Calculated properties

delafossite CuGaO2 (space group #166) / HSE06 / calculated band gap: 2.4 eV; vs observed: band gap 2.55 eV (powder, optical absorption)
LaCoH6 (space group #166), under biaxial strain of -1.5% in the (0001) plane, other dimensions fixed / HSE06 / calculated band gap: 3.1 eV
1T-HfSe2 (space group P-3m1) / HSE06+D3(BJ) / calculated band gap: 1.2 eV; vs observed: band gap 1.1 eV
Li3VTe4 (space group #215) / rev-vdW-DF2 / calculated band gap: 0.8 eV
InGaAl3As5 (space group #44) / r2SCAN / calculated band gap: 1.5 eV
Pd4Al3 (space group Immm) / r2SCAN+SOC / calculated band gap: 0.0 eV
Mg5ZnSe2Te4 (space group #156) / r2SCAN0 / calculated band gap: 3.4 eV
La4GaPS2 (space group P2/m) / HISS+SOC / calculated band gap: 0.0 eV
Na4SrAs2 (space group #166) / M11 / calculated band gap: 4.9 eV
Ca2LaNbO6 (space group #146) / r2SCANh / calculated band gap: 5.1 eV
Ga4AlP4As (space group #44), under biaxial strain of +1.6% in the (010) plane, other dimensions fixed / DD-r2SCANH / calculated band gap: 2.2 eV
Y4VP2Se (space group #10) / r2SCAN+D3(BJ) / calculated band gap: 0.0 eV